First-principles data

Sr2FeWO6 (space group P21/c) / PBE+U / E_form -2.68 eV/atom
MnTi2C2 (space group P4/mbm) / GGA-PBE / magnetic moment 0.00 Bohr magnetons per atom
MgScB4 (space group Pmmm) / GGA-PBE / calculated E_gap 0.00 eV
ordered Ge0.9Sn0.1 (space group R3m) / GFN1-xTB (tight binding) / mean atomic volume 25.1 Å^3/atom
HfNbGe4 (space group F222) / PET-MAD-S 1.6 (machine-learned potential) / GH 92.56 GPa / Young's modulus E in the Hill approximation 222.4 GPa / Poisson's ratio (Voigt–Reuss–Hill average) 0.201 / longitudinal sound speed in the polycrystalline material 5.168 km s⁻¹ / shear sound speed (polycrystalline) 3.160 km s⁻¹ / Debye temperature derived from elastic moduli 405.8 K
HfTaSe4, two-dimensional crystal, in-plane εxx = εyy = +1.5% / GGA-PBE / softest optical mode frequency at q = 0 (negative if unstable) 59.81 cm⁻¹
PbSb2O6 (space group P-31m), +0.8% biaxial strain in the (10-10) plane / GGA-PBEsol / mean atomic volume 14.8 Å^3/atom [lab value: unstrained PbSb2O6 (P-31m): volume = 14.49 Å³/atom (diffraction)]
TlCl (thallium monochloride) (space group Cmcm), +1% equibiaxial strain in (100) / GGA-PBE (remark: doubtful) / electron effective mass m* 0.33 m₀ [lab value: unstrained TlCl (phase not stated): electron mass = 0.551 m_e (polaron mass, at 5 K or lower, cyclotron resonance)]
Bi2TiMoO8 (space group C2) / GGA-PBE / mean atomic volume 13.5 Å^3/atom
CdPbO2, sheet, +1% biaxial strain in its plane / rev-vdW-DF2 / electron effective mass m* 0.71 m₀
Ga2AlP3 (space group P3m1) / PBEsol+D3(BJ) / electron effective mass m* 0.35 m₀
HfSiO4 (hafnium(IV) silicate) (space group Fmmm), -1.2% equibiaxial strain in (100) / GGA-PBEsol / d_max from Hf to its first coordination shell 1.929 Å / (100) out-of-plane strain 1.345 %
B2 PdAl (space group Pm-3m) / GGA-PBE (remark: doubtful: the cell isn't fully relaxed) / mean atomic volume 14.6 Å^3/atom
AuGaSSe (space group R3m), on the lattice of AuSbSSe / PBE+D3(BJ) / calculated E_gap 0.00 eV
zincblende magnesium telluride / revPBE+D3(BJ) / mean atomic volume 32.3 Å^3/atom [lab value: MgTe (P63mc): volume = 32.42 Å³/atom (diffraction)]
PbV2O4 (space group Cmmm) / r²SCAN / calculated lowest unoccupied minus highest occupied band energy on the Brillouin-zone sampling grid (can exceed the band gap, 0 if smaller than 0.1 eV) 0.00 eV
HfMo3N4 (space group P-3m1), -4.5% equibiaxial strain in (0001) / SevenNet-0 (machine-learned potential) / mean atomic volume 9.9 Å^3/atom
MnFeNi6 (space group P4/mmm), -0.75% equibiaxial strain in (110) / PET-OMat-S (machine-learned potential) / ΔE vs. the undeformed cell 1.451 meV/atom / half-trace of the in-plane stress tensor (compression negative) -2.780 GPa
Ti2N2O (space group Cmc21) / r²SCAN / electron effective mass m* 0.92 m₀
TiTaNbO6 (space group C2/m) / SevenNet-0 (machine-learned potential) (remark: without LO-TO splitting) / ω_max(Γ) 727 cm⁻¹
Ti2ZrMoC4 (space group C2/m) / r²SCAN / shortest bond length from C to its first coordination sphere 2.148 Å / d_max from C to its first coordination shell 2.272 Å
CuInSn (space group P3m1) / GGA-PBE / mean atomic volume 22.1 Å^3/atom
Co2P (dicobalt phosphide) (space group Fm-3m) / PET-OMat-S (machine-learned potential) (remark: without LO-TO splitting) / ω_max(Γ) 401 cm⁻¹
In3Al3As2Sb4 (space group Cm), +0.75% axial strain in the [001] direction / SevenNet-0 (machine-learned potential) / ΔE vs. the undeformed cell 0.240 meV/atom / σ (uniaxial, tension positive) 0.335 GPa
KInTe2 (space group I4/mcm) / GGA-PBEsol / directional harmonic mean hole mass ⟨1/mh*⟩⁻¹ 0.573 m₀
ordered W0.75Mo0.25S2 (space group Imm2), -1% axial strain in the [100] direction / PBE+D3(BJ) / d_max from S to its first coordination shell 2.410 Å / mean ε_trans 0.169 %
Cd2MnZnS4 (space group Cm) / MACE-MPA-0 (machine-learned potential) / GH 17.88 GPa / Young's modulus E in the Hill approximation 48.32 GPa / Poisson's ratio (Voigt–Reuss–Hill average) 0.351 / longitudinal sound speed in the polycrystalline material 4.329 km s⁻¹ / shear sound speed (polycrystalline) 2.072 km s⁻¹ / Debye temperature derived from elastic moduli 241.9 K
NbZrCN (space group R3m) / rev-vdW-DF2 / mean density of states in a window of roughly ±0.2 eV centred on EF 0.335 states/eV per atom / average Fermi velocity 6.591 10⁵ m/s
cubic perovskite barium bismuth oxide / WC / mean density of states in a window of roughly ±0.2 eV centred on EF 0.164 states/eV per atom
Mo2SiN (space group P4/mmm) / TPSS / mean density of states in a window of roughly ±0.2 eV centred on EF 0.933 states/eV per atom / average Fermi velocity 3.332 10⁵ m/s
CrFeBSb (space group Pmn21) / PET-OMat-S (machine-learned potential) / softest optical mode frequency at q = 0 (negative if unstable) 41.59 cm⁻¹
TiSiO4 (space group C2) / MACE-MPA-0 (machine-learned potential) (remark: without LO-TO splitting) / ω_max(Γ) 1092 cm⁻¹